Formula	Symmetry	System	Theory	Remark	Volume [Å³/atom]	experimental value
rhombohedral AgPt7	R-3m, No. 166	at 2.5 GPa	DFT (r2SCAN)	-	15.4	-
tetragonal CFN	I4mm, No. 107	at 4 GPa	PBEsol+D3(BJ)	-	12.2	-
monoclinic Cu4CoSi2S7	C2, No. 5	-	DFT (PBEsol)	not the ground state	17.0	-
monoclinic S2As2O9	P21/c, No. 14	at 1.5 GPa	HSE06+D3(BJ)	-	12.9	S2As2O9 (P21/c) at ambient pressure: volume 14.13 Å³/atom (diffraction)
tetragonal FeRh4ZnSn2	P4/mmm, No. 123	-	rVV10	not the ground state	15.7	-
tetragonal BaMg2LaFe	P4/mmm, No. 123	-	DFT (PBEsol)	-	27.3	-
Al3B2Sb3As2	R3m	-	DFT (PBEsol)	-	22.4	-
rhombohedral In3Al2P3As2	R3m, No. 160	at 4 GPa	DFT (r2SCAN)	-	23.4	-